First-principles data

Q: What does DFT (r2SCAN) give for Ni6ZnPb [P-6m2]?
A: The volume is 12.3 Å³/atom.

Task: estimate the BEEF-vdW result for ordered W0.125Mo0.875 [Fm-3m].
Answer: volume 16.2 Å³/atom

Q: What does DFT-PBEsol give for NbCr3C4 [Pm-3m]?
A: The volume is 9.1 Å³/atom.

Task: estimate the optPBE-vdW result for ordered La2Rh2Al0.5In0.5 [C2/m].
Answer: volume 23.3 Å³/atom

Task: estimate the rev-vdW-DF2 result for TiTa3C2 [C2/m].
Answer: volume 13.5 Å³/atom

Q: What does MACE-MPA-0 (machine-learned potential) give for ordered TiV2Mo0.5W0.5Ge2 [Cm]?
A: The volume is 14.7 Å³/atom.

Q: What does rigid-ion Morse (force field) give for calcium ferrite-type CaAl2O4 [Pnma] (+3% biaxial strain in the (001) plane)?
A: The volume is 9.7 Å³/atom.
In the lab, unstrained CaAl2O4 (P21/c) shows a volume of 12.76 Å³/atom (diffraction).

Task: estimate the SevenNet-l3i5 (machine-learned potential) result for stannite-type Cu2ZnSiTe4 ((001) in-plane biaxial strain of +2.4%).
Answer: volume 27.6 Å³/atom

Q: What does DFT-PBEsol give for IrCu6 [R-3m]?
A: The volume is 11.9 Å³/atom.

Task: estimate the DFT (r2SCAN) result for HgZn3S4 [P3m1] (+2% biaxial strain in the (0001) plane).
Answer: volume 21.6 Å³/atom

Task: estimate the HSE03+SOC result for Ti3W5 [Im-3m].
Answer: volume 15.8 Å³/atom

Task: estimate the SG4 result for VNi3Se4 [P-43m].
Answer: volume 18.8 Å³/atom

Task: estimate the DFT-PBEsol result for Hf4Fe3Co [P4/mmm].
Answer: volume 14.9 Å³/atom

Task: estimate the Stillinger-Weber (force field) result for Cd3Zn5S6Se2 [P3m1].
Answer: volume 22.3 Å³/atom

Q: What does DFT-PBEsol give for BeZnSe2 [Pmc2_1]?
A: The volume is 19.5 Å³/atom.

Q: What does PET-OMat-S (machine-learned potential) give for Ba2HfGeO6 [P4/mmm] (uniaxially strained by -2% along [100])?
A: The volume is 13.6 Å³/atom.